DFT results

[HSE03] lead(II) zirconate (PbZrO₃) (Amm2), at p = 1.5 GPa: calculated lowest direct bandgap = 3.743 eV
[GGA-PBE] Mn3CuZn4 (Im-3m), -3% biaxial strain in the (111) plane, other dimensions held (remark: doubtful): mean in-plane stress (negative in compression) = -9.675 GPa
[SevenNet-0 (machine-learned potential)] yttrium sesquioxide (Y₂O₃) (C2/m), at p = 2 GPa: enthalpy relative to the R3̄c phase = 12.11 meV atom⁻¹
[non-SCC DFTB (tight binding)] silicon(IV) oxide (SiO₂) (P2₁2₁2₁), under biaxial strain of +0.75% in the (100) plane: E_strain = 0.333 meV atom⁻¹, mean in-plane stress (negative in compression) = 0.532 GPa
[PW91] Hg₂TeS (P4/mmm) (remark: doubtful): density of electronic states g(E) within roughly 0.2 eV on either side of the Fermi level = 0.666 states/eV per atom, average vF = 4.964 10⁵ m/s
[GGA-PBE] SrCoSO (Cmcm) (remark: not the ground state; doubtful): spin polarization near EF = -61.23 %
[GGA-PBEsol] elemental rubidium (Rb) (Im3̄m): volume = 86.2 Å³/atom [measured: volume 88.37 Å³/atom (77 K, diffraction)]
[r²SCAN] PbAl₂ZrO₆ (P4/mmm), at the lattice parameters of BaAl₂ZrO₆: CBM effective mass = 0.75 m₀
[HSE] AuSbS₂ (R3m): calculated lowest direct bandgap = 1.100 eV
[r²SCAN] B2NP (R3m): calculated band gap Eg = 0.55 eV
[GGA-PBE] wolframite indium orthotantalate (P2/c): volume = 12.5 Å³/atom [measured: volume 11.98 Å³/atom (diffraction)]
[rigid-ion Morse (force field)] BST 50/50 (BaSrTi₂O₆) (Fm3̄m), +2.4% (110) biaxial strain, out-of-plane dimension fixed: E_strain = 16.89 meV atom⁻¹, mean in-plane stress (negative in compression) = 8.534 GPa
[GGA-PBEsol] ilmenite-type lithium metaarsenate, +1.6% (0001) biaxial strain, out-of-plane dimension fixed (remark: without LO-TO splitting): ω_max(Γ) = 698 1/cm
[GGA-PBEsol] lithium hexafluorotitanate (Li₂TiF₆) (P4₂/mnm), under biaxial strain of -4.5% in the (001) plane: lowest zone-centre optic mode frequency (negative when imaginary) = 37.57 1/cm
[GGA-PBE] scandium sesquioxide (Sc₂O₃) (R3̄c): static dielectric constant ε0 = 22.0 [measured: Sc2O3 (Ia-3): static permittivity 14]
[optB88-vdW] CoPd₂Ni (Pmm2): net magnetic moment μ = 0.79 μ_B/atom
[GGA-PBEsol] Mn₂FeNi₃ (Pmmm), uniaxial strain ∥ [100]: -2%: longest Fe bond length in the first coordination shell = 2.483 Å
[PW91] Y₂Sc₂InN₅ (I4mm), under biaxial strain of -1% in the (001) plane: calculated band gap Eg = 0.32 eV
[GGA-PBEsol] KNa4AgSb2 (R-3m): formation enthalpy = -0.37 eV per atom
[SevenNet-l3i5+D3(BJ) (machine-learned potential)] ScIn₂AlO₆ (R3), uniaxial strain ∥ [11̄00]: +1%: volume = 11.4 Å³/atom
[LDA] WSeTe (P3̄m1), ordered P3̄m1 structure with 14% unlike-atom pairs (remark: doubtful: it includes the strain energy of another functional's geometry): formation enthalpy = -0.32 eV per atom
[GGA-PBE] MgCdSiGeO₆ (R3), +2.25% (0001) biaxial strain, out-of-plane dimension fixed: avg. NN distance rNN = 1.921 Å, min. Ge–1NN distance = 1.954 Å, longest Ge bond length in the first coordination shell = 1.972 Å
[SevenNet-l3i5 (machine-learned potential)] InScAl₂O₆ (Imm2): formation enthalpy = -2.69 eV per atom
[r²SCAN] In₂SeS, 2D form, uniaxial strain of +4% in the sheet plane, transverse to the shortest primitive vector: ionization energy = 6.29 eV